When Mg4In5Al (space group P4/m) is calculated with r2SCAN, the magnetic moment per atom is 0.0 μB/atom. When ThNCl (space group P4/nmm) is calculated with r2SCAN+rVV10, the calculated E$_g$ is 2.7 eV. As measured, it has a band gap of 3.79 eV (UV-vis diffuse reflectance). When pyrochlore Sm$_2$Ti$_2$O$_7$ is calculated with r2SCAN, the modulus of rigidity is 107 GPa and the Young's modulus is 274 GPa. When Li$_3$CrV$_2$O$_6$ (space group #12) is calculated with HSE06 (remark: without scattering by spins), the κ$_{lat}$ (a axis, 300 K, HSE06 BTE) is 7.92 W/m·K, the lattice thermal conductivity κ$_b$ at 300 K from HSE06 BTE calculations is 13.42 W/m·K, the κ$_L$ along c at 300 K (HSE06, phonon BTE) is 6.63 W/m·K, the isotopically pure mean κ$_L$ at 300 K (HSE06, BTE) is 9.82 W/m·K and the phonon thermal conductivity in the direction of highest conductivity at 300 K from HSE06 Boltzmann transport calculations is 13.42 W/m·K.